DFT results

KRbCu2C4 [P4/mmm], 1 + 1 superlattice by DFT-LDA → hole mass (harmonic mean over directions) 1.091 m_e
SrCaF4 [P4/nmm], 4 + 4 superlattice by HSE06 hybrid DFT → density 3.765 g/cm³, mean distance to the nearest neighbour 2.437 Å, lattice constant a 3.981 Å, lattice constant c 22.67 Å, mean distance from Ca to its 8 nearest neighbours 2.404 Å, mean distance from Sr to its 8 nearest neighbours 2.484 Å
Ta2W [P4/mmm] by r2SCAN meta-GGA → volume 17.2 Å³ per atom
MoCr5AlGa [Pmm2], 1 + 1 superlattice by MACE-MPA-0 (machine-learned potential) → bulk modulus 180 GPa
HfIrSi [#62] by PET-OMAD-S (machine-learned potential) → formation energy -1.13 eV per atom
Cr8InGa [P4/n], 2 + 2 superlattice by PET-OMat-S (machine-learned potential) → bulk modulus 189 GPa
Rh₃Mg₂In [#123] by DFT (PBEsol) → formation energy -0.44 eV per atom
LiCuSiS3 [P1], 2 + 2 superlattice by DFT-LDA (remark: doubtful) → electron effective mass 0.77 electron masses
β-Ti by PET-MAD-S 1.6 (machine-learned potential) → volume 17.3 Å³ per atom; vs lab value: volume 17.68 Å³/atom (298 K, diffraction)
Mn2Ga2Se5, sheet, two layers, parallel, Se over Se by r2SCAN meta-GGA → work function 4.05 eV
A15 Mo₃Ga [#223] by r²SCAN+SOC → formation energy -0.19 eV per atom; vs lab value: formation enthalpy -66.4 kJ/mol (powder, high-temperature direct synthesis calorimetry)
Pt₄CoNi [#123], 1/1 superlattice by HSE06 hybrid DFT (remark: doubtful: it includes the strain energy of another functional's geometry) → formation energy -0.34 eV per atom
Y₂Ag₂SiGe [#187], 1/1 superlattice by DFT (PBEsol) → formation energy -0.63 eV per atom
Co₄CuAg [#123], 1/1 superlattice by SevenNet-0 (machine-learned potential) (remark: doubtful: it relaxed to a cell whose proportions differ from the given one's by over 8%) → bulk modulus 189 GPa
Ta₂Rh₂Cu₂Ni₃Pt₃ [#160], 1/1 superlattice by r²SCAN+rVV10 → density of states within about 0.4 eV of the Fermi level 0.951 states/eV per atom
K₂AlInSb₂ [#8], 1/1 superlattice by DFT (PBEsol) → formation energy -0.32 eV per atom